DFT results

At the LDA level, tetragonal InGe2Sb (I-42d, No. 122) shows an atomic volume of 28.0 Å³ per atom.
According to SevenNet-l3i5 (machine-learned potential), triclinic NbWRuNi (P-1, No. 2) has an atomic volume of 14.7 Å³ per atom.
According to PET-OMat-S (machine-learned potential), cubic OsPdBi (F-43m, No. 216) has a ΔH_f of 0.80 eV per atom.
In experiments on CeScSi (I4/mmm), a = 4.3, c = 15.8 Å (single crystal, single-crystal X-ray photographs). According to PBEsol, CeScSi (I4/mmm) has a lattice parameter a of 4.175 Å, a lattice constant c of 15.58 Å, a density of 5.213 g/cm³, a mean NN distance of 2.915 Å, a minimum distance from Si to its nearest neighbors of 2.836 Å and a maximum distance from Si to its first-shell neighbors of 3.080 Å.
At the r²SCAN level, SrSnS2 (P21/m) (remark: doubtful) shows a static k value of 32.0.
At the r²SCAN level, monoclinic Au4SnSb (C2/m, No. 12) shows a density of states N(E) averaged over approximately E_F ± 0.2 eV of 0.398 states/eV per atom, a polarization-averaged intraband plasma energy of 7.723 eV and a ρ × λ (directional average) of 9.696 10⁻¹⁶ Ω m².
According to LDA, tetragonal CaCu2P (I-4m2, No. 119) has a ΔH_f of -0.41 eV per atom.
According to r²SCAN, Nb2C (P42/mnm) has a c-axis resistivity–mean free path product of 10.33 10⁻¹⁶ Ω m².
According to optB86b-vdW, tetragonal Zr4CuAg (P4/mmm, No. 123) (using the Zr4AuAg cell parameters) has a density of states N(E) averaged over approximately E_F ± 0.2 eV of 0.743 states/eV per atom.
According to PBEsol, tetragonal TlInSeCl6 (I-4, No. 82) (-0.8% uniaxial strain parallel to [001]) (remark: without LO-TO splitting) has a maximum zone-center phonon frequency (no LO-TO splitting) of 291 cm-1.
According to SOGGA11, WNb2Si2 (P4/mbm) has an atomic volume of 15.5 Å³ per atom.
At the r2SCAN+SOC level, Cd4SSe2Te (R3m) (+2% biaxial strain in the (10-10) plane) shows a strain energy per atom of 5.073 meV atom⁻¹ and a direction-averaged in-plane stress σ_ip (positive for tension) of 1.379 GPa.